DFT results

C6H2Br2N2O [P212121]; r2SCAN+D3(BJ); mean atomic volume: 14 Å³/atom; vs experimental value: volume = 13.87 Å³/atom (200 K, diffraction)